First-principles data

TaSbSe5 in I4mm
functional: PBEsol
near-Fermi-level density of states (DOS, window half-width ≈ 0.2 eV): 0.455 states/eV per atom

PtSeTe in P3m1
functional: vdW-DF-cx
remark: doubtful: it includes the strain energy of another functional's geometry
ΔE$_f$: -0.34 eV/atom

FePdB$_2$ in Amm2, biaxially strained by +1.2% in the (001) plane
functional: PET-OMat-S (machine-learned potential)
energy relative to the unstrained structure: 2.038 meV per atom
⟨σ$_∥$⟩ (tension positive): 2.775 GPa

BaMg$_2$Bi$_2$ in P-3m1, +1.2% strain applied along the [0001] axis
functional: PET-OMat-S (machine-learned potential)
lowest optical phonon frequency at Γ (imaginary shown as negative): 46.84 cm⁻¹

InSbSe$_3$, free-standing 2D crystal, with the lattice vectors of BiSbSe$_3$
functional: PBE
remark: doubtful
CBM depth below vacuum: 4.51 eV

SnSiO$_4$ in F-43m
functional: r2SCAN
lowest optical phonon frequency at Γ (imaginary shown as negative): -115.3 cm⁻¹

GdHgPb in P63/mmc
functional: PBE
ΔE$_f$: -0.34 eV/atom

BaCd$_2$P$_2$ in P-3m1, biaxially strained by -1.6% in the (0001) plane
functional: PBE+D3(BJ)
calculated smallest valence-to-conduction band gap at the same k-point: 0.725 eV
expt.: unstrained BaCd2P2 (P-3m1): band gap 1.51 eV (extrapolated with Varshni's formula, for 0 K, by photoluminescence)

Cs$_2$NaBr$_3$ in P-3m1
functional: PET-MAD-S 1.6 (machine-learned potential)
remark: without LO-TO splitting
highest optical phonon frequency at Γ: 157 cm⁻¹

GaAl$_3$N$_4$ in Cm, biaxially strained by -0.5% in the (001) plane
functional: PW91
calculated smallest valence-to-conduction band gap at the same k-point: 3.563 eV
expt.: Al0.75Ga0.25N (alloy, wurtzite, P63mc): band gap 5.25 eV (film, 300 K, deep-UV photoluminescence)

InS in C2/m, +0.5% biaxial strain in the (001) plane
functional: PBE+D3(BJ)
unit cell dimension a: 11.75 Å
length of lattice vector b: 3.993 Å
cell length c: 4.194 Å
ρ$_{calc}$: 5.309 g cm⁻³
mean distance to the closest neighbouring atom: 2.554 Å
shortest center-to-vertex distance in the In coordination polyhedron: 2.554 Å
expt.: unstrained InS (orthorhombic, Pnnm): density 5.2 g/cm³ (298 K)

ScLuTi$_2$O$_6$ in P-3m1
functional: PBE
volume per atom: 12.1 Å³ per atom

triphylite (LiFePO$_4$), (001) in-plane biaxial strain of -3%, no out-of-plane cell relaxation
functional: PET-OMat-S (machine-learned potential)
remark: not the ground state
energy relative to the unstrained structure: 13.87 meV per atom
⟨σ$_∥$⟩ (tension positive): -7.308 GPa

GeInSb$_3$Te$_7$ in P3m1
functional: r²SCAN+rVV10
near-Fermi-level density of states (DOS, window half-width ≈ 0.4 eV): 0.155 states/eV per atom

GeSnO$_2$ in Imma
functional: PET-OMat-S (machine-learned potential)
volume per atom: 16.9 Å³ per atom

ScGa$_2$AlO$_6$ in R3
functional: PBEsol
average electron effective mass: 0.36 m0

EuGeN$_2$ in P3m1
functional: PBEsol
remark: doubtful
near-Fermi-level density of states (DOS, window half-width ≈ 0.2 eV): 0.839 states/eV per atom
spin polarisation near the Fermi level: 87.91 %

GeSiCSn in Pmn2$_1$, -2% strain applied along the [001] axis
functional: HSE06
calculated bandgap: 0.78 eV

CrNbN2 in Fd-3m
functional: PET-OMat-S (machine-learned potential)
shear sound speed (polycrystalline): 3.893 km/s
θ$_D$ from elastic constants: 606.2 K

Ce3ZrO8 in C2/c
functional: HSE06
calculated smallest valence-to-conduction band gap at the same k-point: 3.678 eV

Sc$_2$Mo$_4$Al$_3$C$_3$ in Cmcm, (001) in-plane biaxial strain of +1.6%, no out-of-plane cell relaxation
functional: PBE
near-Fermi-level density of states (DOS, window half-width ≈ 0.4 eV): 0.604 states/eV per atom
energy relative to the unstrained structure: 7.185 meV per atom
⟨σ$_∥$⟩ (tension positive): 5.281 GPa

HfSSe, free-standing 2D crystal
functional: PBE
CBM depth below vacuum: 5.01 eV

Hf$_2$SSe$_3$ in P3m1
functional: PBE+D3(BJ)
volume per atom: 23.5 Å³ per atom

La$_2$Ni$_4$GeP$_3$ in P4mm
functional: PBE
largest local spin magnetic moment μ$_{spin}$: 0.000 Bohr magnetons